Computed values

Crystal	Symmetry	measured	Method	Remark	Result
Al2GeTe	I-42d	-	DFT (r2SCAN)	-	lattice thermal conductivity along a at 300 K by the Boltzmann equation in r2SCAN 22.80 W/(m K); lattice thermal conductivity along b at 300 K by the Boltzmann equation in r2SCAN 22.80 W/(m K); lattice thermal conductivity along c at 300 K by the Boltzmann equation in r2SCAN 21.46 W/(m K); free path beyond which half of the heat is carried at 300 K by the Boltzmann equation in r2SCAN 362.3 nm; mean lattice thermal conductivity with one isotope of each element at 300 K by the Boltzmann equation in r2SCAN 23.59 W/(m K); share of the heat-carrying phonons' scattering that is by four-phonon collisions at 300 K by the Boltzmann equation in r2SCAN 9.0 %
In2GeTe	I-42d	-	r2SCAN+rVV10	-	lattice thermal conductivity along a at 300 K by the Boltzmann equation in r2SCAN 5.63 W/(m K); lattice thermal conductivity along b at 300 K by the Boltzmann equation in r2SCAN 5.63 W/(m K); lattice thermal conductivity along c at 300 K by the Boltzmann equation in r2SCAN 4.90 W/(m K); free path beyond which half of the heat is carried at 300 K by the Boltzmann equation in r2SCAN 96.4 nm; mean lattice thermal conductivity with one isotope of each element at 300 K by the Boltzmann equation in r2SCAN 5.45 W/(m K); share of the heat-carrying phonons' scattering that is by four-phonon collisions at 300 K by the Boltzmann equation in r2SCAN 22.6 %
cubic spinel zinc indate	-	-	DFT (r2SCAN)	-	lattice thermal conductivity along a at 300 K by the Boltzmann equation in r2SCAN 18.20 W/(m K); lattice thermal conductivity along b at 300 K by the Boltzmann equation in r2SCAN 18.20 W/(m K); lattice thermal conductivity along c at 300 K by the Boltzmann equation in r2SCAN 18.20 W/(m K); free path beyond which half of the heat is carried at 300 K by the Boltzmann equation in r2SCAN 123.2 nm; mean lattice thermal conductivity with one isotope of each element at 300 K by the Boltzmann equation in r2SCAN 18.40 W/(m K); share of the heat-carrying phonons' scattering that is by four-phonon collisions at 300 K by the Boltzmann equation in r2SCAN 5.0 %
MgZnTeS	P3m1	-	r2SCAN+rVV10	-	lattice thermal conductivity along a at 300 K by the Boltzmann equation in r2SCAN 17.62 W/(m K); lattice thermal conductivity along b at 300 K by the Boltzmann equation in r2SCAN 17.62 W/(m K); lattice thermal conductivity along c at 300 K by the Boltzmann equation in r2SCAN 10.01 W/(m K); free path beyond which half of the heat is carried at 300 K by the Boltzmann equation in r2SCAN 99.2 nm; mean lattice thermal conductivity with one isotope of each element at 300 K by the Boltzmann equation in r2SCAN 15.85 W/(m K); share of the heat-carrying phonons' scattering that is by four-phonon collisions at 300 K by the Boltzmann equation in r2SCAN 16.7 %
HgZnSn2As4	I-4	-	r2SCAN+rVV10	without scattering by electrons	lattice thermal conductivity along a at 300 K by the Boltzmann equation in r2SCAN 4.28 W/(m K); lattice thermal conductivity along b at 300 K by the Boltzmann equation in r2SCAN 4.28 W/(m K); lattice thermal conductivity along c at 300 K by the Boltzmann equation in r2SCAN 3.93 W/(m K); mean lattice thermal conductivity with one isotope of each element at 300 K by the Boltzmann equation in r2SCAN 4.21 W/(m K); lattice thermal conductivity in its best direction at 300 K by the Boltzmann equation in r2SCAN 4.28 W/(m K)
zinc pyroarsenate	C2/c	-	DFT (r2SCAN)	-	lattice thermal conductivity along a at 300 K by the Boltzmann equation in r2SCAN 1.85 W/(m K); lattice thermal conductivity along b at 300 K by the Boltzmann equation in r2SCAN 2.32 W/(m K); lattice thermal conductivity along c at 300 K by the Boltzmann equation in r2SCAN 2.88 W/(m K); free path beyond which half of the heat is carried at 300 K by the Boltzmann equation in r2SCAN 19.7 nm; mean lattice thermal conductivity with one isotope of each element at 300 K by the Boltzmann equation in r2SCAN 2.41 W/(m K); share of the heat-carrying phonons' scattering that is by four-phonon collisions at 300 K by the Boltzmann equation in r2SCAN 27.8 %
GaSbO3	P21/c	-	DFT (r2SCAN)	-	lattice thermal conductivity along a at 300 K by the Boltzmann equation in r2SCAN 5.00 W/(m K); lattice thermal conductivity along b at 300 K by the Boltzmann equation in r2SCAN 4.90 W/(m K); lattice thermal conductivity along c at 300 K by the Boltzmann equation in r2SCAN 3.66 W/(m K); free path beyond which half of the heat is carried at 300 K by the Boltzmann equation in r2SCAN 37.4 nm; mean lattice thermal conductivity with one isotope of each element at 300 K by the Boltzmann equation in r2SCAN 4.54 W/(m K); share of the heat-carrying phonons' scattering that is by four-phonon collisions at 300 K by the Boltzmann equation in r2SCAN 6.9 %
Al2PbTe	I-42d	-	r2SCAN+rVV10	-	lattice thermal conductivity along a at 300 K by the Boltzmann equation in r2SCAN 8.40 W/(m K); lattice thermal conductivity along b at 300 K by the Boltzmann equation in r2SCAN 8.40 W/(m K); lattice thermal conductivity along c at 300 K by the Boltzmann equation in r2SCAN 7.01 W/(m K); free path beyond which half of the heat is carried at 300 K by the Boltzmann equation in r2SCAN 223.7 nm; mean lattice thermal conductivity with one isotope of each element at 300 K by the Boltzmann equation in r2SCAN 8.03 W/(m K); share of the heat-carrying phonons' scattering that is by four-phonon collisions at 300 K by the Boltzmann equation in r2SCAN 14.0 %
ZnAlSbTe	R3m	-	DFT (r2SCAN)	-	lattice thermal conductivity along a at 300 K by the Boltzmann equation in r2SCAN 16.05 W/(m K); lattice thermal conductivity along b at 300 K by the Boltzmann equation in r2SCAN 16.05 W/(m K); lattice thermal conductivity along c at 300 K by the Boltzmann equation in r2SCAN 14.43 W/(m K); free path beyond which half of the heat is carried at 300 K by the Boltzmann equation in r2SCAN 91.8 nm; mean lattice thermal conductivity with one isotope of each element at 300 K by the Boltzmann equation in r2SCAN 16.13 W/(m K); share of the heat-carrying phonons' scattering that is by four-phonon collisions at 300 K by the Boltzmann equation in r2SCAN 15.0 %
BiRhSe	P213	-	DFT (r2SCAN)	-	lattice thermal conductivity along a at 300 K by the Boltzmann equation in r2SCAN 10.44 W/(m K); lattice thermal conductivity along b at 300 K by the Boltzmann equation in r2SCAN 10.44 W/(m K); lattice thermal conductivity along c at 300 K by the Boltzmann equation in r2SCAN 10.44 W/(m K); free path beyond which half of the heat is carried at 300 K by the Boltzmann equation in r2SCAN 101.3 nm; mean lattice thermal conductivity with one isotope of each element at 300 K by the Boltzmann equation in r2SCAN 10.60 W/(m K); share of the heat-carrying phonons' scattering that is by four-phonon collisions at 300 K by the Boltzmann equation in r2SCAN 3.3 %
CuHg2GaS4	I-4	-	DFT (r2SCAN)	-	lattice thermal conductivity along a at 300 K by the Boltzmann equation in r2SCAN 1.00 W/(m K); lattice thermal conductivity along b at 300 K by the Boltzmann equation in r2SCAN 1.00 W/(m K); lattice thermal conductivity along c at 300 K by the Boltzmann equation in r2SCAN 0.92 W/(m K); free path beyond which half of the heat is carried at 300 K by the Boltzmann equation in r2SCAN 35.6 nm; mean lattice thermal conductivity with one isotope of each element at 300 K by the Boltzmann equation in r2SCAN 0.98 W/(m K); share of the heat-carrying phonons' scattering that is by four-phonon collisions at 300 K by the Boltzmann equation in r2SCAN 34.7 %
CaFe2O4-type CaCo2O4	-	-	DFT (r2SCAN)	-	lattice thermal conductivity along a at 300 K by the Boltzmann equation in r2SCAN 18.25 W/(m K); lattice thermal conductivity along b at 300 K by the Boltzmann equation in r2SCAN 49.51 W/(m K); lattice thermal conductivity along c at 300 K by the Boltzmann equation in r2SCAN 19.22 W/(m K); free path beyond which half of the heat is carried at 300 K by the Boltzmann equation in r2SCAN 57.7 nm; mean lattice thermal conductivity with one isotope of each element at 300 K by the Boltzmann equation in r2SCAN 29.38 W/(m K); share of the heat-carrying phonons' scattering that is by four-phonon collisions at 300 K by the Boltzmann equation in r2SCAN 2.6 %
Zn5SeS4	I-4m2	-	DFT (r2SCAN)	-	lattice thermal conductivity along a at 300 K by the Boltzmann equation in r2SCAN 19.74 W/(m K); lattice thermal conductivity along b at 300 K by the Boltzmann equation in r2SCAN 19.74 W/(m K); lattice thermal conductivity along c at 300 K by the Boltzmann equation in r2SCAN 14.87 W/(m K); free path beyond which half of the heat is carried at 300 K by the Boltzmann equation in r2SCAN 234.3 nm; mean lattice thermal conductivity with one isotope of each element at 300 K by the Boltzmann equation in r2SCAN 19.03 W/(m K); share of the heat-carrying phonons' scattering that is by four-phonon collisions at 300 K by the Boltzmann equation in r2SCAN 14.7 %
Ba5Sb4	Cmce	-	DFT (r2SCAN)	-	lattice thermal conductivity along a at 300 K by the Boltzmann equation in r2SCAN 0.87 W/(m K); lattice thermal conductivity along b at 300 K by the Boltzmann equation in r2SCAN 0.83 W/(m K); lattice thermal conductivity along c at 300 K by the Boltzmann equation in r2SCAN 0.95 W/(m K); free path beyond which half of the heat is carried at 300 K by the Boltzmann equation in r2SCAN 15.0 nm; mean lattice thermal conductivity with one isotope of each element at 300 K by the Boltzmann equation in r2SCAN 0.88 W/(m K); share of the heat-carrying phonons' scattering that is by four-phonon collisions at 300 K by the Boltzmann equation in r2SCAN 7.0 %
MgZr(BO3)2	R-3	-	DFT (r2SCAN)	-	lattice thermal conductivity along a at 300 K by the Boltzmann equation in r2SCAN 9.93 W/(m K); lattice thermal conductivity along b at 300 K by the Boltzmann equation in r2SCAN 9.93 W/(m K); lattice thermal conductivity along c at 300 K by the Boltzmann equation in r2SCAN 7.77 W/(m K); free path beyond which half of the heat is carried at 300 K by the Boltzmann equation in r2SCAN 31.9 nm; mean lattice thermal conductivity with one isotope of each element at 300 K by the Boltzmann equation in r2SCAN 9.48 W/(m K); share of the heat-carrying phonons' scattering that is by four-phonon collisions at 300 K by the Boltzmann equation in r2SCAN 4.0 %
Al2Si2O7	C2/c	-	r2SCAN+rVV10	-	lattice thermal conductivity along a at 300 K by the Boltzmann equation in r2SCAN 20.61 W/(m K); lattice thermal conductivity along b at 300 K by the Boltzmann equation in r2SCAN 20.75 W/(m K); lattice thermal conductivity along c at 300 K by the Boltzmann equation in r2SCAN 23.64 W/(m K); free path beyond which half of the heat is carried at 300 K by the Boltzmann equation in r2SCAN 136.3 nm; mean lattice thermal conductivity with one isotope of each element at 300 K by the Boltzmann equation in r2SCAN 21.85 W/(m K); share of the heat-carrying phonons' scattering that is by four-phonon collisions at 300 K by the Boltzmann equation in r2SCAN 7.3 %
lithium scandate	I41/amd	-	DFT (r2SCAN)	-	lattice thermal conductivity along a at 300 K by the Boltzmann equation in r2SCAN 5.81 W/(m K); lattice thermal conductivity along b at 300 K by the Boltzmann equation in r2SCAN 5.81 W/(m K); lattice thermal conductivity along c at 300 K by the Boltzmann equation in r2SCAN 5.25 W/(m K); free path beyond which half of the heat is carried at 300 K by the Boltzmann equation in r2SCAN 32.7 nm; mean lattice thermal conductivity with one isotope of each element at 300 K by the Boltzmann equation in r2SCAN 5.65 W/(m K); share of the heat-carrying phonons' scattering that is by four-phonon collisions at 300 K by the Boltzmann equation in r2SCAN 31.0 %
rock-salt SrO	Fm-3m	thermal conductivity 10 W/(m K) (ceramic, 298 K), thermal conductivity 12 W/(m K) (300 K)	DFT (r2SCAN)	-	lattice thermal conductivity along a at 300 K by the Boltzmann equation in r2SCAN 13.31 W/(m K); lattice thermal conductivity along b at 300 K by the Boltzmann equation in r2SCAN 13.31 W/(m K); lattice thermal conductivity along c at 300 K by the Boltzmann equation in r2SCAN 13.31 W/(m K); free path beyond which half of the heat is carried at 300 K by the Boltzmann equation in r2SCAN 99.1 nm; mean lattice thermal conductivity with one isotope of each element at 300 K by the Boltzmann equation in r2SCAN 13.35 W/(m K); share of the heat-carrying phonons' scattering that is by four-phonon collisions at 300 K by the Boltzmann equation in r2SCAN 12.3 %
NiAsO3	P1	-	DFT (r2SCAN)	without scattering by spins	lattice thermal conductivity along a at 300 K by the Boltzmann equation in r2SCAN 8.29 W/(m K); lattice thermal conductivity along b at 300 K by the Boltzmann equation in r2SCAN 5.33 W/(m K); lattice thermal conductivity along c at 300 K by the Boltzmann equation in r2SCAN 6.49 W/(m K); mean lattice thermal conductivity with one isotope of each element at 300 K by the Boltzmann equation in r2SCAN 6.69 W/(m K); lattice thermal conductivity in its best direction at 300 K by the Boltzmann equation in r2SCAN 9.28 W/(m K)
MgZnS2	P-4m2	-	DFT (r2SCAN)	-	lattice thermal conductivity along a at 300 K by the Boltzmann equation in r2SCAN 18.90 W/(m K); lattice thermal conductivity along b at 300 K by the Boltzmann equation in r2SCAN 18.90 W/(m K); lattice thermal conductivity along c at 300 K by the Boltzmann equation in r2SCAN 15.03 W/(m K); free path beyond which half of the heat is carried at 300 K by the Boltzmann equation in r2SCAN 96.3 nm; mean lattice thermal conductivity with one isotope of each element at 300 K by the Boltzmann equation in r2SCAN 18.55 W/(m K); share of the heat-carrying phonons' scattering that is by four-phonon collisions in r2SCAN at 300 K 9.7 %
alpha-Mg2V2O7	P21/c	-	DFT (r2SCAN)	-	lattice thermal conductivity along a at 300 K by the Boltzmann equation in r2SCAN 6.60 W/(m K); lattice thermal conductivity along b at 300 K by the Boltzmann equation in r2SCAN 7.37 W/(m K); lattice thermal conductivity along c at 300 K by the Boltzmann equation in r2SCAN 6.59 W/(m K); free path beyond which half of the heat is carried at 300 K by the Boltzmann equation in r2SCAN 53.1 nm; mean lattice thermal conductivity with one isotope of each element at 300 K by the Boltzmann equation in r2SCAN 6.95 W/(m K); share of the heat-carrying phonons' scattering that is by four-phonon collisions at 300 K by the Boltzmann equation in r2SCAN 3.9 %
MgZrN2	I41/amd	-	DFT (r2SCAN)	-	lattice thermal conductivity along a at 300 K by the Boltzmann equation in r2SCAN 13.10 W/(m K); lattice thermal conductivity along b at 300 K by the Boltzmann equation in r2SCAN 13.10 W/(m K); lattice thermal conductivity along c at 300 K by the Boltzmann equation in r2SCAN 10.49 W/(m K); free path beyond which half of the heat is carried at 300 K by the Boltzmann equation in r2SCAN 109.1 nm; mean lattice thermal conductivity with one isotope of each element at 300 K by the Boltzmann equation in r2SCAN 12.49 W/(m K); share of the heat-carrying phonons' scattering that is by four-phonon collisions at 300 K by the Boltzmann equation in r2SCAN 9.6 %
lithium gallate	Pna21	thermal conductivity 17 W/(m K) (single crystal, 295 K, 3-omega)	DFT (r2SCAN)	-	lattice thermal conductivity along a at 300 K by the Boltzmann equation in r2SCAN 21.91 W/(m K); lattice thermal conductivity along b at 300 K by the Boltzmann equation in r2SCAN 20.14 W/(m K); lattice thermal conductivity along c at 300 K by the Boltzmann equation in r2SCAN 23.31 W/(m K); free path beyond which half of the heat is carried at 300 K by the Boltzmann equation in r2SCAN 125.1 nm; mean lattice thermal conductivity with one isotope of each element at 300 K by the Boltzmann equation in r2SCAN 22.23 W/(m K); share of the heat-carrying phonons' scattering that is by four-phonon collisions at 300 K by the Boltzmann equation in r2SCAN 3.7 %
VS2Br2	P-1	-	r2SCAN+rVV10	without scattering by spins	lattice thermal conductivity along a at 300 K by the Boltzmann equation in r2SCAN 6.06 W/(m K); lattice thermal conductivity along b at 300 K by the Boltzmann equation in r2SCAN 6.09 W/(m K); lattice thermal conductivity along c at 300 K by the Boltzmann equation in r2SCAN 1.79 W/(m K); mean lattice thermal conductivity with one isotope of each element at 300 K by the Boltzmann equation in r2SCAN 4.10 W/(m K); lattice thermal conductivity in its best direction at 300 K by the Boltzmann equation in r2SCAN 6.50 W/(m K)
wurtzite-derived Mg2SbN3	Cmc21	-	DFT (r2SCAN)	-	lattice thermal conductivity along a at 300 K by the Boltzmann equation in r2SCAN 38.36 W/(m K); lattice thermal conductivity along b at 300 K by the Boltzmann equation in r2SCAN 38.98 W/(m K); lattice thermal conductivity along c at 300 K by the Boltzmann equation in r2SCAN 47.82 W/(m K); free path beyond which half of the heat is carried at 300 K by the Boltzmann equation in r2SCAN 279.3 nm; mean lattice thermal conductivity with one isotope of each element at 300 K by the Boltzmann equation in r2SCAN 43.24 W/(m K); share of the heat-carrying phonons' scattering that is by four-phonon collisions at 300 K by the Boltzmann equation in r2SCAN 2.3 %
CaBi2Se4	R-3m	-	r2SCAN+rVV10	-	lattice thermal conductivity along a at 300 K by the Boltzmann equation in r2SCAN 3.16 W/(m K); lattice thermal conductivity along b at 300 K by the Boltzmann equation in r2SCAN 3.16 W/(m K); lattice thermal conductivity along c at 300 K by the Boltzmann equation in r2SCAN 0.92 W/(m K); free path beyond which half of the heat is carried at 300 K by the Boltzmann equation in r2SCAN 24.3 nm; mean lattice thermal conductivity with one isotope of each element at 300 K by the Boltzmann equation in r2SCAN 2.43 W/(m K); share of the heat-carrying phonons' scattering that is by four-phonon collisions at 300 K by the Boltzmann equation in r2SCAN 7.4 %
Zn2GeSiAs4	I-4	-	DFT (r2SCAN)	-	lattice thermal conductivity along a at 300 K by the Boltzmann equation in r2SCAN 19.43 W/(m K); lattice thermal conductivity along b at 300 K by the Boltzmann equation in r2SCAN 19.43 W/(m K); lattice thermal conductivity along c at 300 K by the Boltzmann equation in r2SCAN 19.12 W/(m K); free path beyond which half of the heat is carried at 300 K by the Boltzmann equation in r2SCAN 244.4 nm; mean lattice thermal conductivity with one isotope of each element at 300 K by the Boltzmann equation in r2SCAN 20.02 W/(m K); share of the heat-carrying phonons' scattering that is by four-phonon collisions at 300 K by the Boltzmann equation in r2SCAN 9.0 %
Sr2ScGaO5	Ima2	-	DFT (r2SCAN)	-	lattice thermal conductivity along a at 300 K by the Boltzmann equation in r2SCAN 3.05 W/(m K); lattice thermal conductivity along b at 300 K by the Boltzmann equation in r2SCAN 3.13 W/(m K); lattice thermal conductivity along c at 300 K by the Boltzmann equation in r2SCAN 3.14 W/(m K); free path beyond which half of the heat is carried at 300 K by the Boltzmann equation in r2SCAN 30.4 nm; mean lattice thermal conductivity with one isotope of each element at 300 K by the Boltzmann equation in r2SCAN 3.11 W/(m K); share of the heat-carrying phonons' scattering that is by four-phonon collisions at 300 K by the Boltzmann equation in r2SCAN 10.0 %
Ca2(O2)F2	C2/m	-	DFT (r2SCAN)	-	lattice thermal conductivity along a at 300 K by the Boltzmann equation in r2SCAN 9.76 W/(m K); lattice thermal conductivity along b at 300 K by the Boltzmann equation in r2SCAN 9.76 W/(m K); lattice thermal conductivity along c at 300 K by the Boltzmann equation in r2SCAN 8.72 W/(m K); free path beyond which half of the heat is carried at 300 K by the Boltzmann equation in r2SCAN 13.0 nm; mean lattice thermal conductivity with one isotope of each element at 300 K by the Boltzmann equation in r2SCAN 9.57 W/(m K); share of the heat-carrying phonons' scattering that is by four-phonon collisions at 300 K by the Boltzmann equation in r2SCAN 9.7 %
Ruddlesden–Popper Ba3Sn2O7	-	-	DFT (r2SCAN)	-	lattice thermal conductivity along a at 300 K by the Boltzmann equation in r2SCAN 6.25 W/(m K); lattice thermal conductivity along b at 300 K by the Boltzmann equation in r2SCAN 6.25 W/(m K); lattice thermal conductivity along c at 300 K by the Boltzmann equation in r2SCAN 3.34 W/(m K); free path beyond which half of the heat is carried at 300 K by the Boltzmann equation in r2SCAN 34.7 nm; mean lattice thermal conductivity with one isotope of each element at 300 K by the Boltzmann equation in r2SCAN 5.30 W/(m K); share of the heat-carrying phonons' scattering that is by four-phonon collisions at 300 K by the Boltzmann equation in r2SCAN 9.3 %
calcium zinc oxysulfide	P63mc	-	DFT (r2SCAN)	-	lattice thermal conductivity along a at 300 K by the Boltzmann equation in r2SCAN 7.63 W/(m K); lattice thermal conductivity along b at 300 K by the Boltzmann equation in r2SCAN 7.63 W/(m K); lattice thermal conductivity along c at 300 K by the Boltzmann equation in r2SCAN 6.00 W/(m K); free path beyond which half of the heat is carried at 300 K by the Boltzmann equation in r2SCAN 24.1 nm; mean lattice thermal conductivity with one isotope of each element at 300 K by the Boltzmann equation in r2SCAN 7.24 W/(m K); share of the heat-carrying phonons' scattering that is by four-phonon collisions at 300 K by the Boltzmann equation in r2SCAN 8.6 %
CuGeAsS	R3m	-	DFT (r2SCAN)	without scattering by electrons	lattice thermal conductivity along a at 300 K by the Boltzmann equation in r2SCAN 15.45 W/(m K); lattice thermal conductivity along b at 300 K by the Boltzmann equation in r2SCAN 15.45 W/(m K); lattice thermal conductivity along c at 300 K by the Boltzmann equation in r2SCAN 12.97 W/(m K); mean lattice thermal conductivity with one isotope of each element at 300 K by the Boltzmann equation in r2SCAN 14.87 W/(m K); lattice thermal conductivity in its best direction at 300 K by the Boltzmann equation in r2SCAN 15.45 W/(m K)